Computed values

Within DFT-r2SCAN, Sn2Si4C5Ge in P3m1 (-1% biaxial strain in the (0001) plane) is found to have an electronic density of states near the Fermi level (within about 0.4 eV) of 0.142 states/eV per atom.
Hf1 Pd1 Ti1 in Pnma, no. 62 (at 10 GPa) was studied in DFT (LDA), where its electronic density of states near the Fermi level (within about 0.4 eV) equals 1.076 states/eV per atom.
Within rSCAN, ordered Hf0.5Ti0.5Se2 in P21/c, no. 14 (at 6 GPa) is found to have an electronic density of states near the Fermi level (within about 0.4 eV) of 0.173 states/eV per atom.
Within DFT-PBEsol, Cu1 Fe1 Mn4 O8 in F-43m, no. 216 is found to have an electronic density of states near the Fermi level (within about 0.4 eV) of 0.682 states/eV per atom, an electron spin polarization in an energy window around EF of -3.98 % and a maximum site-projected spin moment of 3.099 μB.
Within DFT-r2SCAN, Ni1 Pd4 Pt3 Si8 in Pm, no. 6 (at 12 GPa) is found to have an electronic density of states near the Fermi level (within about 0.4 eV) of 0.227 states/eV per atom.
Cu5 Ir5 Na1 Y1 in Cmm2, no. 35 (on the lattice of NaYIr5Au5) was studied in vdW-DF-cx, where its electronic density of states near the Fermi level (within about 0.4 eV) equals 0.770 states/eV per atom.
Within DFT-r2SCAN, TaBiP2O10 in Pm (on the lattice of TaBiV2O10) (remark: doubtful) is found to have an electronic density of states near the Fermi level (within about 0.4 eV) of 0.322 states/eV per atom.
Al1 S8 W4 in F-43m, no. 216 was studied in WC, where its electronic density of states near the Fermi level (within about 0.4 eV) equals 0.505 states/eV per atom.
Within DFT-PBE, CrN (chromium nitride) in I4/mmm, no. 139 (at 10 GPa) (remark: doubtful) is found to have an electronic density of states near the Fermi level (within about 0.4 eV) of 0.566 states/eV per atom.
Within DFT (LDA), Al2 Cu1 Ni1 in Cmmm, no. 65 is found to have an electronic density of states near the Fermi level (within about 0.4 eV) of 0.321 states/eV per atom.
Cd1 Se2 Sn2 Te1 in C2/c, no. 15 (C2 order with 56% unlike pairs) was studied in DFT-PBEsol, where its electronic density of states near the Fermi level (within about 0.4 eV) equals 0.145 states/eV per atom and its configurational energy (Imm2 ordering taken as zero) equals -5.726 meV per atom.
Within PBE+D3(BJ), Mo1 Nb1 S8 Ti2 in P-6m2, no. 187 is found to have an electronic density of states near the Fermi level (within about 0.4 eV) of 0.403 states/eV per atom.
Ge2 Mn6 Sn4 Y1 in P6/mmm, no. 191 was studied in optB86b-vdW, where its electronic density of states near the Fermi level (within about 0.4 eV) equals 0.602 states/eV per atom, its electron spin polarization in an energy window around EF equals -9.64 % and its maximum site-projected spin moment equals 2.170 μB. Experiment gives it an ordered moment of 2.19 μB (hexagonal, Ge on 2c, single crystal, for Mn, 1.5 K, single-crystal neutron diffraction).
Within DFT-PBEsol, La3FeAl2O9 in P4/mmm (-1% biaxial strain in the (110) plane) is found to have an electronic density of states near the Fermi level (within about 0.4 eV) of 0.186 states/eV per atom, an electron spin polarization in an energy window around EF of -62.24 %, an energy relative to the unstrained structure of 3.200 meV per atom and an average in-plane stress (σxx + σyy)/2 (tensile > 0) of -4.407 GPa.
N6 Sc5 Y1 in C2/m, no. 12 was studied in DFT-PBEsol, where its electronic density of states near the Fermi level (within about 0.4 eV) equals 0.045 states/eV per atom.
Zr3Al3C5 in P63/mmc (-4.5% biaxial strain in the (10-10) plane, other dimensions held) was studied in DFT-PBEsol, where its electronic density of states near the Fermi level (within about 0.4 eV) equals 0.094 states/eV per atom, its energy relative to the unstrained structure equals 86.09 meV per atom and its average in-plane stress (σxx + σyy)/2 (tensile > 0) equals -27.72 GPa.
Within DFT-PBE, Hf1 N2 W1 in P-6, no. 174 is found to have an electronic density of states near the Fermi level (within about 0.4 eV) of 0.132 states/eV per atom.
Within DFT-PBEsol, Si2C (disilicon carbide) in P3m1, no. 156 (at 6 GPa) is found to have an electronic density of states near the Fermi level (within about 0.4 eV) of 0.151 states/eV per atom.
Within AM05, Ru2P (diruthenium phosphide) in Pnma, no. 62 (+1% biaxial strain in the (001) plane, other dimensions held) is found to have an electronic density of states near the Fermi level (within about 0.4 eV) of 0.918 states/eV per atom.
Ge2 Sn1 in P3m1, no. 156 (-2.25% biaxial strain in the (0001) plane) was studied in DFT-PBE, where its electronic density of states near the Fermi level (within about 0.4 eV) equals 0.164 states/eV per atom and its average in-plane stress (σxx + σyy)/2 (tensile > 0) equals -2.637 GPa.
Re1 S2 Ta1 Te2 in Imm2, no. 44 was studied in DFT-PBE, where its electronic density of states near the Fermi level (within about 0.4 eV) equals 0.488 states/eV per atom.
Co1 Ni3 Si8 in Cmmm, no. 65 (+6.75% shear strain between [100] and [001]) was studied in DFT-r2SCAN, where its electronic density of states near the Fermi level (within about 0.4 eV) equals 0.168 states/eV per atom, its energy relative to the unstrained structure equals 10.62 meV per atom and its τ_shear equals 3.708 GPa.
Au4 Cr1 in I4/m, no. 87 (no spin) was studied in DFT-PBEsol (remark: doubtful), where its electronic density of states near the Fermi level (within about 0.4 eV) equals 1.492 states/eV per atom.
Within DFT-r2SCAN, mu-Nb7Co6 (+0.75% biaxial strain in the (0001) plane) is found to have an electronic density of states near the Fermi level (within about 0.4 eV) of 1.027 states/eV per atom.
Ca1 Pb2 in P63/mmc, no. 194 was studied in DFT-PBEsol, where its electronic density of states near the Fermi level (within about 0.4 eV) equals 0.458 states/eV per atom and its highest Γ-point phonon frequency of the simulation cell equals 183.0 1/cm.
Within DFT-PBE, As6 Bi1 Ni8 Sb1 in Fmm2, no. 42 (-1.5% uniaxial strain along [001]) is found to have an electronic density of states near the Fermi level (within about 0.4 eV) of 0.600 states/eV per atom, an energy relative to the unstrained structure of 1.095 meV per atom and a stress along the uniaxial loading direction (positive for tension) of -1.517 GPa.
Within DFT-PBEsol, RuCo2NiSi8 in R3m (+2% biaxial strain in the (10-10) plane) is found to have an electronic density of states near the Fermi level (within about 0.4 eV) of 0.335 states/eV per atom.
As1 Ga2 In3 N6 in P3m1, no. 156 was studied in DFT-PBE, where its electronic density of states near the Fermi level (within about 0.4 eV) equals 0.072 states/eV per atom.
Hf2Ta3WC6 in C2 (+2% uniaxial strain along [100]) was studied in DFT-PBE, where its electronic density of states near the Fermi level (within about 0.4 eV) equals 0.308 states/eV per atom, its energy relative to the unstrained structure equals 6.274 meV per atom and its stress along the uniaxial loading direction (positive for tension) equals 9.105 GPa.
Within DFT-PBEsol, Co4 Ge10 Ni1 in I4/mmm, no. 139 is found to have an electronic density of states near the Fermi level (within about 0.4 eV) of 0.396 states/eV per atom.
Within optB88-vdW, ZrTi6N7 in C2/m (+0.8% biaxial strain in the (001) plane) is found to have an electronic density of states near the Fermi level (within about 0.4 eV) of 0.429 states/eV per atom.
Within DFT-PBEsol, Al8 Ti3 W1 in Amm2, no. 38 is found to have an electronic density of states near the Fermi level (within about 0.4 eV) of 0.527 states/eV per atom.